Calculated properties

With r²SCAN, we obtain for VCo$_2$Pb (space group Fm-3m) a net moment of 0.75 μB/atom.

With HSE06@PBE, we obtain for a two-dimensional crystal of GeBiSbSe$_4$ (remark: doubtful) an electron affinity of 5.32 eV.

With mBJ, we obtain for LaNbO4 (space group P-4m2) a calculated smallest direct gap of 2.856 eV. Experiment gives LaNbO4 (C2/c) an optical gap of 4.35 eV (from a fit that allows for excitons, at an unstated temperature, by diffuse reflectance, on a powder).

With PET-OMAD-S (machine-learned potential), we obtain for ScTaC$_2$ (space group R-3m) a lowest optical phonon at the zone centre (negative if imaginary) of 192.9 cm⁻¹.

With GGA-PBEsol, we obtain for W2CrMoO12 (space group Imm2) a calculated smallest direct gap of 0.394 eV.

With GW (G0W0@PBE), we obtain for Ca2ZrTiO6 (space group P4/mmm) a calculated band gap of 4.09 eV.

With MACE-MPA-0+D3(BJ) (machine-learned potential), we obtain for LuGa$_2$AlO$_6$ (space group Cm) a lowest optical phonon at the zone centre (negative if imaginary) of 92.83 cm⁻¹.

Calculations on CdSnO$_2$ (space group Pm) with PBE+D3(BJ) yield a density of 6.337 g/cm³, a mean distance to the nearest neighbour of 2.158 Å, a lattice constant a of 5.842 Å, a β of the conventional cell of 106.2 ° and a mean distance from the Cd site to its 4 nearest neighbours of 2.303 Å.